Simulation summary

- Ta2O3Cl3 (space group Ibam): HSEsol heat of formation -2.25 eV per atom
- Cs4TiSiAs4 (space group I222): r2SCAN heat of formation -0.72 eV per atom
- KTiTe2 (space group R-3m): r²SCAN+rVV10 atomic volume 29.7 Å³/atom
- KAu2 (space group Fd-3m): PBEsol atomic volume 21.8 Å³/atom [expt.: KAu2 (P63/mmc): volume 22.34 Å³/atom (diffraction)]
- CrMn4Cu2Al5Si6 (space group P4mm): r²SCAN, with independent particles k_film(365 nm) 2.40, film refractive index at 365 nm 3.80
- Pb7Bi4Se13 (space group C2/m): r²SCAN's bands fitted to HSE06's (with spin-orbit coupling) band gap used in the calculation (HSE06 with spin-orbit coupling) 0.32 eV
- (11-21)-oriented Rh3AlBi2 surface (space group P63/mcm): r2SCAN vacuum work function 4.15 eV
- Zn2Ga3N4 (space group Pbam): HSE06 theoretical band-gap energy 1.23 eV